| formula | space group | theory | formation energy [eV/atom] | experimental value |
|---|---|---|---|---|
| β-antimony(III,V) oxide | C2/c, no. 15 | SevenNet-0 (machine-learned potential) | -1.41 | Sb2O4 (cervantite, Pna21): formation enthalpy = -907.5 kJ/mol (298.15 K) |
| C54 titanium digermanide | Fddd, no. 70 | DFT-PBE | -0.42 | - |
| CeCoSn | P4/nmm | PET-OMat-S (machine-learned potential) | -0.44 | - |
| gallium(II) selenide | P-6m2, no. 187 | PBE+D3(BJ) | -0.57 | formation enthalpy = -159 kJ/mol (298 K) |